Simulation summary

- Li₃SbS₄ in Pmn2₁, #31: DFT (r2SCAN) ΔHf -0.99 eV per atom
- Cs₂AuN₃ in P4/mbm, #127: r²SCAN+rVV10 pressure derivative of the average refractive index (dn/dP) 41.74 10⁻³ per GPa, maximum stress-optic constant C 19.76 per TPa, maximum acousto-optical figure of merit n⁶p²/(ρv³) for longitudinal sound waves 60.79 10⁻¹⁵ s³/kg, max. Brillouin FOM (n⁷p²/ρv) 525 10⁻⁹ m² s/kg
- BaIrP in P2₁3, #198: DFT (PBEsol) electron-phonon resistivity at 300 K 66.7 μΩ-cm
- RbB₂F₇ in C2, #5: DFT (r2SCAN) high-frequency dielectric constant 1.83
- Zn₄TeS₃ in P4̄3m, #215: DFT (r2SCAN) crystal density 4.65 g cm⁻³, cohesive energy per atom 2.95 eV per atom
- CsSb₄O₆Br in P6/mmm, #191: r²SCAN+rVV10 crystal density 4.83 g cm⁻³, cohesive energy per atom 4.04 eV per atom
- Pb₂AlSbO₆ in R3m, #160: hybrid DFT (HSE06) calculated minimum direct energy gap 4.00 eV, crystal density 9.13 g cm⁻³, decomposition energy (negative if stable) 95 meV per atom
- SrGeTeS in P21/m: DFT (r2SCAN) ΔHf -1.20 eV per atom
- LuNbN₂ in P6₃/mmc, #194: r²SCAN, of the electrons alone, at long wavelengths refractive index 4.350, optical anisotropy Δn 0.875
- BaZnCl₄ in Pnna, #52: r²SCAN+rVV10 ΔHf -2.23 eV per atom
- AlVO₄ in Pc, #7: r²SCAN+rVV10 volume 9.5 Å³/atom
- half-Heusler MgNiSb in F4̄3m, #216, wavelength: 250, thickness: 10: DFT (PBEsol) minimum plasma energy over polarizations 5.90 eV, second-largest principal plasma energy ħω_p as a fraction of the largest 1, reflectance (250 nm) 40 %, −ε1/ε2 at 250 nm 0.00, lightness L* 57, CIELAB red–green component 12
- Ca(OH)Cl in P6₃mc, #186: r²SCAN+rVV10 crystal density 2.46 g cm⁻³, decomposition energy (negative if stable) -65 meV per atom, cohesive energy per atom 4.58 eV per atom
- Zn₂OF₂ in C2/c, #15: hybrid DFT (HSE06) calculated band gap 3.28 eV
- V₂O₅ in Pmna, #53: hybrid DFT (HSE06) calculated minimum direct energy gap 3.35 eV; vs lab value: V2O5 (Pmmn): smallest direct gap 2.3 eV (powder, diffuse reflectance)
- Sc₂MoO₆ in R3, #146: r²SCAN+rVV10 volume 12.5 Å³/atom
- NaMnBi in P4/nmm: r²SCANh r2SCANh band gap 1.30 eV, r²SCANh direct–fundamental gap difference 0.04 eV
- Pd₂SbI₂ in R3m, #160: r²SCAN+rVV10 magnetic moment per atom 0.00 μB per atom
- HfVNiRh₅ in P4/mmm, #123, pH: 7: a Pourbaix diagram (r²SCAN, with tabulated energies of ions and oxides) energy above the Pourbaix hull at pH = 7 and E = 1.23 V 3.48 eV per atom, proportion of atoms other than O and H forming aqueous or gaseous species at 1.23 V and pH 7 25 %, Pilling–Bedworth ratio for the O-containing solids formed at pH 7 and 1.23 V 1.7
- BaPtP in P2₁3, #198: phonons alone in r²SCAN, at 300 K electron λ_mfp (300 K, r2SCAN) 4.9 nm
- ZnBN in P3̄m1, #164: DFT (r2SCAN) crystal density 4.40 g cm⁻³, decomposition energy (negative if stable) 23 meV per atom, cohesive energy per atom 5.05 eV per atom, electronic density of states at the Fermi level N(EF) 0.06 per eV per atom
- PtS₂ in P6₃mc, #186: r²SCAN+rVV10 DOS effective mass of electrons mde 1.16 m_0, electron effective mass in the lightest direction 0.33 m_0, electron effective mass in the heaviest direction 0.41 m_0, energy separation to the next conduction band at the CBM 1.05 eV, valence-band DOS effective mass 8.10 m_0, lowest hole effective mass in any crystal direction 1.76 m_0
- Ca₇F₁₂ in P1̄, #2: r²SCAN+rVV10 volume 14.8 Å³/atom
- Pt2SeCl2 in I-4m2: hybrid DFT (HSE06) calculated minimum direct energy gap 2.16 eV
- TiH2Se3 in P21: r²SCAN+D4 volume 22.4 Å³/atom
- Nb4CoGe in P4/mcc: DFT (r2SCAN) ΔHf -0.27 eV per atom
- layered antiperovskite Na₄OI₂: DFT (r2SCAN) (remark: without LO-TO splitting) maximum zone-center phonon frequency (no LO-TO splitting) 380 cm^-1
- B19 MoIr in Pmma, #51: anisotropic Eliashberg theory in PBEsol anisotropic Eliashberg Tc 1.3 K; vs lab value: superconducting temperature 8.8 K (atomically ordered)
- GaSCl in Pnnm, #58: an independent-particle absorption spectrum (r²SCAN+D4, shifted to HSE06's gap) threshold energy hν for an absorption coefficient of 1 per micron 4.44 eV, independent-particle electronic dielectric constant 4.16, polarization anisotropy of the absorption onset 0.03 eV, calculated absorption onset relative to the band gap 0.11 eV
- Sn(OH)Cl in C2/m: r²SCAN+rVV10 magnetic moment per atom 0.00 μB per atom
- CaPdZn in Pnma: DFT (r2SCAN) total solar absorptance of a smooth, flat surface 34 %, −ε1/ε2 at 633 nm 0.54, reflectance (633 nm) 65 %, luminous transmittance in daylight (10 nm film) 31 %
- Au₂Be in I4/mmm, #139: DFT (PBEsol) resistivity of a square wire of width 8 nm at 300 K 16.9 μΩ-cm